First-principles data

Calculations on La₃Ga₅HfO₁₄ (lanthanum gallium hafnium oxide) (P321) (temperature: 300) with PBEsol yield a largest principal value of the PBEsol BTE lattice thermal conductivity tensor at 300 K of 1.46 W/m-K, an average κL at 300 K without isotope scattering (PBEsol, phonon BTE) of 1.22 W/m-K, a 4ph share of the total scattering rate of heat-carrying phonons in a PBEsol phonon BTE calculation at 300 K of 19.3 %, a PBEsol BTE phonon MFP at 50% thermal conductivity accumulation at 300 K of 4.5 nm, a phonon thermal conductivity in the a direction at 300 K from the BTE with PBEsol force constants of 1.09 W/m-K and a lattice thermal conductivity along the b axis at 300 K from the Boltzmann transport equation with PBEsol of 1.09 W/m-K.

With PBEsol, we obtain for wolframite-type MgMoO₄ (P2/c) (temperature: 300, grain: 20) a largest principal value of the PBEsol BTE lattice thermal conductivity tensor at 300 K of 8.70 W/m-K, an average κL at 300 K without isotope scattering (PBEsol, phonon BTE) of 6.21 W/m-K, a 4ph share of the total scattering rate of heat-carrying phonons in a PBEsol phonon BTE calculation at 300 K of 6.0 %, a PBEsol BTE phonon MFP at 50% thermal conductivity accumulation at 300 K of 15.7 nm, a phonon thermal conductivity in the a direction at 300 K from the BTE with PBEsol force constants of 5.70 W/m-K and a lattice thermal conductivity along the b axis at 300 K from the Boltzmann transport equation with PBEsol of 3.99 W/m-K.

With PBEsol, we obtain for wurtzite ZnS (temperature: 300) a largest principal value of the PBEsol BTE lattice thermal conductivity tensor at 300 K of 40.23 W/m-K, an average κL at 300 K without isotope scattering (PBEsol, phonon BTE) of 43.05 W/m-K, a 4ph share of the total scattering rate of heat-carrying phonons in a PBEsol phonon BTE calculation at 300 K of 27.8 %, a PBEsol BTE phonon MFP at 50% thermal conductivity accumulation at 300 K of 386.9 nm, a phonon thermal conductivity in the a direction at 300 K from the BTE with PBEsol force constants of 37.43 W/m-K and a lattice thermal conductivity along the b axis at 300 K from the Boltzmann transport equation with PBEsol of 37.43 W/m-K. In the lab, ZnS (wurtzite, P63mc) shows a thermal conductivity of 27 W/(m K) (in the basal plane).

With PBEsol, we obtain for In2Te2Se (Cc) (temperature: 300) a largest principal value of the PBEsol BTE lattice thermal conductivity tensor at 300 K of 1.51 W/m-K, an average κL at 300 K without isotope scattering (PBEsol, phonon BTE) of 1.20 W/m-K, a 4ph share of the total scattering rate of heat-carrying phonons in a PBEsol phonon BTE calculation at 300 K of 23.2 %, a PBEsol BTE phonon MFP at 50% thermal conductivity accumulation at 300 K of 33.9 nm, a phonon thermal conductivity in the a direction at 300 K from the BTE with PBEsol force constants of 1.37 W/m-K and a lattice thermal conductivity along the b axis at 300 K from the Boltzmann transport equation with PBEsol of 0.85 W/m-K.

Calculations on Cd₃BeTe₄ (cadmium beryllium telluride) (P4̄3m) (temperature: 300) with PBEsol yield a largest principal value of the PBEsol BTE lattice thermal conductivity tensor at 300 K of 4.62 W/m-K, an average κL at 300 K without isotope scattering (PBEsol, phonon BTE) of 4.71 W/m-K, a 4ph share of the total scattering rate of heat-carrying phonons in a PBEsol phonon BTE calculation at 300 K of 22.0 %, a PBEsol BTE phonon MFP at 50% thermal conductivity accumulation at 300 K of 77.0 nm, a phonon thermal conductivity in the a direction at 300 K from the BTE with PBEsol force constants of 4.62 W/m-K and a lattice thermal conductivity along the b axis at 300 K from the Boltzmann transport equation with PBEsol of 4.62 W/m-K.

With PBEsol, we obtain for zinc-blende GaP (F-43m) (temperature: 300) a largest principal value of the PBEsol BTE lattice thermal conductivity tensor at 300 K of 101.25 W/m-K, an average κL at 300 K without isotope scattering (PBEsol, phonon BTE) of 112.59 W/m-K, a 4ph share of the total scattering rate of heat-carrying phonons in a PBEsol phonon BTE calculation at 300 K of 20.1 %, a PBEsol BTE phonon MFP at 50% thermal conductivity accumulation at 300 K of 776.1 nm, a phonon thermal conductivity in the a direction at 300 K from the BTE with PBEsol force constants of 101.25 W/m-K and a lattice thermal conductivity along the b axis at 300 K from the Boltzmann transport equation with PBEsol of 101.25 W/m-K. In experiments on it, the thermal conductivity is 0.77 W/(cm K) (300 K, n-type).

Calculations on SrMg2Sb2 (P-3m1) (temperature: 300, grain: 20) with PBEsol yield a largest principal value of the PBEsol BTE lattice thermal conductivity tensor at 300 K of 6.47 W/m-K, an average κL at 300 K without isotope scattering (PBEsol, phonon BTE) of 6.51 W/m-K, a 4ph share of the total scattering rate of heat-carrying phonons in a PBEsol phonon BTE calculation at 300 K of 12.6 %, a PBEsol BTE phonon MFP at 50% thermal conductivity accumulation at 300 K of 34.6 nm, a phonon thermal conductivity in the a direction at 300 K from the BTE with PBEsol force constants of 6.47 W/m-K and a lattice thermal conductivity along the b axis at 300 K from the Boltzmann transport equation with PBEsol of 6.47 W/m-K.

Calculations on Zr₃Ni₃Sb₄ (zirconium nickel antimonide) (I4̄3d) (temperature: 300) with PBEsol yield a largest principal value of the PBEsol BTE lattice thermal conductivity tensor at 300 K of 4.54 W/m-K, an average κL at 300 K without isotope scattering (PBEsol, phonon BTE) of 4.91 W/m-K, a 4ph share of the total scattering rate of heat-carrying phonons in a PBEsol phonon BTE calculation at 300 K of 4.0 %, a PBEsol BTE phonon MFP at 50% thermal conductivity accumulation at 300 K of 39.0 nm, a phonon thermal conductivity in the a direction at 300 K from the BTE with PBEsol force constants of 4.54 W/m-K and a lattice thermal conductivity along the b axis at 300 K from the Boltzmann transport equation with PBEsol of 4.54 W/m-K. Experiment gives it a thermal conductivity of 4.588 W/(m K) (300 K).

With PBEsol, we obtain for ordered Mg₀.₅Zn₀.₅S (P4̄m2) (temperature: 300) a largest principal value of the PBEsol BTE lattice thermal conductivity tensor at 300 K of 17.67 W/m-K, an average κL at 300 K without isotope scattering (PBEsol, phonon BTE) of 17.48 W/m-K, a 4ph share of the total scattering rate of heat-carrying phonons in a PBEsol phonon BTE calculation at 300 K of 11.1 %, a PBEsol BTE phonon MFP at 50% thermal conductivity accumulation at 300 K of 129.6 nm, a phonon thermal conductivity in the a direction at 300 K from the BTE with PBEsol force constants of 17.67 W/m-K and a lattice thermal conductivity along the b axis at 300 K from the Boltzmann transport equation with PBEsol of 17.67 W/m-K.

With PBEsol, we obtain for AgGaTe2 (I-42d) (temperature: 300) a largest principal value of the PBEsol BTE lattice thermal conductivity tensor at 300 K of 2.48 W/m-K, an average κL at 300 K without isotope scattering (PBEsol, phonon BTE) of 2.49 W/m-K, a 4ph share of the total scattering rate of heat-carrying phonons in a PBEsol phonon BTE calculation at 300 K of 24.6 %, a PBEsol BTE phonon MFP at 50% thermal conductivity accumulation at 300 K of 104.9 nm, a phonon thermal conductivity in the a direction at 300 K from the BTE with PBEsol force constants of 2.47 W/m-K and a lattice thermal conductivity along the b axis at 300 K from the Boltzmann transport equation with PBEsol of 2.47 W/m-K. Experimentally, it has a thermal conductivity of 1 W/(m K) (chalcopyrite, 300 K).

With PBEsol, we obtain for chalcopyrite CuGaS₂ (temperature: 300) a largest principal value of the PBEsol BTE lattice thermal conductivity tensor at 300 K of 15.53 W/m-K, an average κL at 300 K without isotope scattering (PBEsol, phonon BTE) of 14.94 W/m-K, a 4ph share of the total scattering rate of heat-carrying phonons in a PBEsol phonon BTE calculation at 300 K of 15.5 %, a PBEsol BTE phonon MFP at 50% thermal conductivity accumulation at 300 K of 254.2 nm, a phonon thermal conductivity in the a direction at 300 K from the BTE with PBEsol force constants of 14.45 W/m-K and a lattice thermal conductivity along the b axis at 300 K from the Boltzmann transport equation with PBEsol of 14.45 W/m-K. Measurements on CuGaS2 (I-42d) find a thermal conductivity of 9.3 W/(m K) (295 K).

With PBEsol, we obtain for Ba₂CrNbO₆ (barium chromium niobium oxide) (P6₃/mmc) (temperature: 300) (remark: without scattering by spins) a largest principal value of the PBEsol BTE lattice thermal conductivity tensor at 300 K of 5.27 W/m-K, an average κL at 300 K without isotope scattering (PBEsol, phonon BTE) of 5.15 W/m-K, a phonon thermal conductivity in the a direction at 300 K from the BTE with PBEsol force constants of 5.27 W/m-K, a lattice thermal conductivity along the b axis at 300 K from the Boltzmann transport equation with PBEsol of 5.27 W/m-K and a κL along the c axis at 300 K from the phonon BTE with PBEsol of 4.75 W/m-K.

Calculations on ferroelectric LiTaO3 (R3c) (temperature: 300) with PBEsol yield a largest principal value of the PBEsol BTE lattice thermal conductivity tensor at 300 K of 7.11 W/m-K, an average κL at 300 K without isotope scattering (PBEsol, phonon BTE) of 5.86 W/m-K, a 4ph share of the total scattering rate of heat-carrying phonons in a PBEsol phonon BTE calculation at 300 K of 8.0 %, a PBEsol BTE phonon MFP at 50% thermal conductivity accumulation at 300 K of 16.9 nm, a phonon thermal conductivity in the a direction at 300 K from the BTE with PBEsol force constants of 5.22 W/m-K and a lattice thermal conductivity along the b axis at 300 K from the Boltzmann transport equation with PBEsol of 5.22 W/m-K. Measurements on LiTaO3 (R3c) find a thermal conductivity of 4.2 W/(m K) (single crystal).

With PBEsol, we obtain for CdSbS₂Br (C2/m) (temperature: 300) a largest principal value of the PBEsol BTE lattice thermal conductivity tensor at 300 K of 1.40 W/m-K, an average κL at 300 K without isotope scattering (PBEsol, phonon BTE) of 0.88 W/m-K, a 4ph share of the total scattering rate of heat-carrying phonons in a PBEsol phonon BTE calculation at 300 K of 15.3 %, a PBEsol BTE phonon MFP at 50% thermal conductivity accumulation at 300 K of 5.8 nm, a phonon thermal conductivity in the a direction at 300 K from the BTE with PBEsol force constants of 0.66 W/m-K and a lattice thermal conductivity along the b axis at 300 K from the Boltzmann transport equation with PBEsol of 1.40 W/m-K.

Calculations on alpha-Si₃N₄ (temperature: 300) with PBEsol yield a largest principal value of the PBEsol BTE lattice thermal conductivity tensor at 300 K of 142.81 W/m-K, an average κL at 300 K without isotope scattering (PBEsol, phonon BTE) of 122.40 W/m-K, a 4ph share of the total scattering rate of heat-carrying phonons in a PBEsol phonon BTE calculation at 300 K of 1.8 %, a PBEsol BTE phonon MFP at 50% thermal conductivity accumulation at 300 K of 535.2 nm, a phonon thermal conductivity in the a direction at 300 K from the BTE with PBEsol force constants of 108.28 W/m-K and a lattice thermal conductivity along the b axis at 300 K from the Boltzmann transport equation with PBEsol of 108.28 W/m-K. In the lab, Si3N4 (P31c) shows a thermal conductivity of 59 W/(m K) (300 K).

Calculations on Zr3GeO8 (I-42m) (temperature: 300) with PBEsol yield a largest principal value of the PBEsol BTE lattice thermal conductivity tensor at 300 K of 4.64 W/m-K, an average κL at 300 K without isotope scattering (PBEsol, phonon BTE) of 4.36 W/m-K, a 4ph share of the total scattering rate of heat-carrying phonons in a PBEsol phonon BTE calculation at 300 K of 8.3 %, a PBEsol BTE phonon MFP at 50% thermal conductivity accumulation at 300 K of 10.6 nm, a phonon thermal conductivity in the a direction at 300 K from the BTE with PBEsol force constants of 4.64 W/m-K and a lattice thermal conductivity along the b axis at 300 K from the Boltzmann transport equation with PBEsol of 4.64 W/m-K.

With PBEsol, we obtain for ordered Mg₀.₅Hg₀.₅Te₀.₅Se₀.₅ (R3m) (temperature: 300) a largest principal value of the PBEsol BTE lattice thermal conductivity tensor at 300 K of 2.58 W/m-K, an average κL at 300 K without isotope scattering (PBEsol, phonon BTE) of 2.21 W/m-K, a 4ph share of the total scattering rate of heat-carrying phonons in a PBEsol phonon BTE calculation at 300 K of 35.6 %, a PBEsol BTE phonon MFP at 50% thermal conductivity accumulation at 300 K of 15.8 nm, a phonon thermal conductivity in the a direction at 300 K from the BTE with PBEsol force constants of 2.58 W/m-K and a lattice thermal conductivity along the b axis at 300 K from the Boltzmann transport equation with PBEsol of 2.58 W/m-K.

Calculations on CaRh2O4 (Pnma) (temperature: 300, grain: 20) with PBEsol yield a largest principal value of the PBEsol BTE lattice thermal conductivity tensor at 300 K of 15.51 W/m-K, an average κL at 300 K without isotope scattering (PBEsol, phonon BTE) of 9.30 W/m-K, a 4ph share of the total scattering rate of heat-carrying phonons in a PBEsol phonon BTE calculation at 300 K of 24.0 %, a PBEsol BTE phonon MFP at 50% thermal conductivity accumulation at 300 K of 43.3 nm, a phonon thermal conductivity in the a direction at 300 K from the BTE with PBEsol force constants of 5.16 W/m-K and a lattice thermal conductivity along the b axis at 300 K from the Boltzmann transport equation with PBEsol of 15.51 W/m-K.

Calculations on ZnO (zinc oxide) (temperature: 300) with PBEsol yield a largest principal value of the PBEsol BTE lattice thermal conductivity tensor at 300 K of 50.10 W/m-K, an average κL at 300 K without isotope scattering (PBEsol, phonon BTE) of 50.73 W/m-K, a 4ph share of the total scattering rate of heat-carrying phonons in a PBEsol phonon BTE calculation at 300 K of 16.1 %, a PBEsol BTE phonon MFP at 50% thermal conductivity accumulation at 300 K of 125.9 nm, a phonon thermal conductivity in the a direction at 300 K from the BTE with PBEsol force constants of 43.77 W/m-K and a lattice thermal conductivity along the b axis at 300 K from the Boltzmann transport equation with PBEsol of 43.77 W/m-K. In experiments on ZnO (P63mc), the thermal conductivity is 60 W/(m K) (wurtzite, in the basal plane).

With PBEsol, we obtain for Cu₂AlBS₄ (I4̄) (temperature: 300) a largest principal value of the PBEsol BTE lattice thermal conductivity tensor at 300 K of 7.95 W/m-K, an average κL at 300 K without isotope scattering (PBEsol, phonon BTE) of 7.72 W/m-K, a 4ph share of the total scattering rate of heat-carrying phonons in a PBEsol phonon BTE calculation at 300 K of 9.1 %, a PBEsol BTE phonon MFP at 50% thermal conductivity accumulation at 300 K of 169.0 nm, a phonon thermal conductivity in the a direction at 300 K from the BTE with PBEsol force constants of 7.52 W/m-K and a lattice thermal conductivity along the b axis at 300 K from the Boltzmann transport equation with PBEsol of 7.52 W/m-K.